First-principles data

NaCl-type indium monotelluride, 4 GPa by PBE+D3(BJ) -> cell volume per atom 27.3 Å^3/atom [expt.: InTe (Fm-3m) at ambient pressure: volume = 29.22 Å³/atom (diffraction)]
cadmium sulfide in P-6m2 by PBE+D3(BJ) -> cell volume per atom 20.6 Å^3/atom [expt.: CdS (F-43m): volume = 24.81 Å³/atom (diffraction)]
FePdPt2 in P4/mmm by GGA-PBEsol (remark: not the ground state) -> cell volume per atom 14.2 Å^3/atom
CoCu3 in Pmmm by SevenNet-l3i5 (machine-learned potential) -> cell volume per atom 11.6 Å^3/atom
antiperovskite Ca3SnO in Pm-3m, under biaxial strain of +1.5% in the (001) plane by GGA-PBE -> cell volume per atom 23.1 Å^3/atom [expt.: unstrained Ca3SnO (Pm-3m): volume = 22.59 Å³/atom (diffraction)]
LiSrGaP2 in I-4m2, +2% uniaxial strain along [110] by WC -> cell volume per atom 19.7 Å^3/atom
TiSi2O6 in C222, -3% biaxial strain in the (001) plane by rigid-ion Morse (force field) -> cell volume per atom 15.1 Å^3/atom
GaAl2As3 in P3m1, +0.5% biaxial strain in the (0001) plane by GGA-PBEsol -> cell volume per atom 23.0 Å^3/atom
ordered In0.5Ga0.5AlO3 in Cm by SevenNet-l3i5 (machine-learned potential) -> cell volume per atom 11.2 Å^3/atom
ZrNbN2 in P4/mmm by SevenNet-l3i5 (machine-learned potential) -> cell volume per atom 11.6 Å^3/atom
rutile germanium dioxide by r²SCAN -> cell volume per atom 9.4 Å^3/atom [expt.: volume = 9.21 Å³/atom (diffraction)]
stannite-type CZTSe, under biaxial strain of -1.5% in the (100) plane by PET-OMat-S+D3(BJ) (machine-learned potential) -> cell volume per atom 22.6 Å^3/atom [expt.: unstrained Cu2ZnSnSe4 (I-42m): volume = 22.93 Å³/atom (diffraction)]
Pt7Sb in Fm-3m by PET-OMat-S (machine-learned potential) -> cell volume per atom 16.2 Å^3/atom
In2Al4N5Sb in P3m1, under biaxial strain of -1% in the (0001) plane by rev-vdW-DF2 -> cell volume per atom 14.3 Å^3/atom
wittichenite Cu3BiS3 by GGA-PBE -> cell volume per atom 19.8 Å^3/atom [expt.: volume = 19.26 Å³/atom (diffraction)]
ordered CdSe0.25Te0.75 in Cc by bond-order (force field) -> cell volume per atom 32.3 Å^3/atom